Computed values

| Formula | Space group | Functional | Volume per atom [Å³/atom] | observed |
|---|---|---|---|---|
| HfMoN | P4/nmm, no. 129 | DFT (r2SCAN) | 13.1 | - |
| Hf₃NZr₃ | Fd3̄m, no. 227 | DFT (r2SCAN) | 19.2 | - |
| MgCdSi2P4 | I-4 | DFT (r2SCAN) | 21.0 | - |
| Sc2AsS | R-3m | DFT (LDA) | 17.9 | - |
| Ca₈N | Fm3̄m, no. 225 | DFT (r2SCAN) | 35.7 | - |
| Mn2Se3 | C2/m | DFT (r2SCAN) | 21.6 | - |
| Ca₂₄Co₅GaO₃₆ | P3̄, no. 147 | r2SCAN+U | 12.1 | - |
| Al₅IrSc | P4/mmm, no. 123 | DFT (r2SCAN) | 17.0 | - |
| wurtsalt N₂ZnZr | - | DFT (r2SCAN) | 12.3 | - |
| famatinite-type AsCu₃Se₄ | - | HSEsol | 20.8 | - |
| La12Bi3SbO28 | C2/m | r2SCANh | 15.7 | - |
| Heusler Cu₂GaSc | - | DFT (PBEsol) | 14.2 | volume 14.59 Å³/atom (diffraction) |
| Be₂P₄PbSi | I4̄, no. 82 | r2SCAN+rVV10 | 18.6 | - |
| Mn₅Si₂ | P4₁2₁2, no. 92 | DFT (r2SCAN) | 12.8 | volume 12.35 Å³/atom (diffraction) |
| MoPZr | P6̄2m, no. 189 | DFT (r2SCAN) | 16.0 | - |
| CdFeO₃ | Pnma, no. 62 | DFT (r2SCAN) | 10.4 | - |
| Ga₃GeZr₄ | Pmma, no. 51 | DFT (r2SCAN) | 19.1 | - |
| CoGeMg | P4/nmm, no. 129 | DFT (r2SCAN) | 15.2 | - |
| ErO₄Sb | P1̄, no. 2 | DFT (r2SCAN) | 12.3 | - |
| Cr₂NRh₂ | R3̄m, no. 166 | r2SCAN+rVV10 | 11.4 | - |
| GaOZr₃ | Cmcm, no. 63 | r2SCAN+rVV10 | 16.8 | - |
| C₅Hf₄Zr | I4/m, no. 87 | DFT (r2SCAN) | 12.6 | - |
| Mo₂S₃Se | P2₁/m, no. 11 | r2SCAN+rVV10 | 18.8 | - |
| RhTe₂Zr₆ | P6̄2m, no. 189 | DFT (r2SCAN) | 21.7 | - |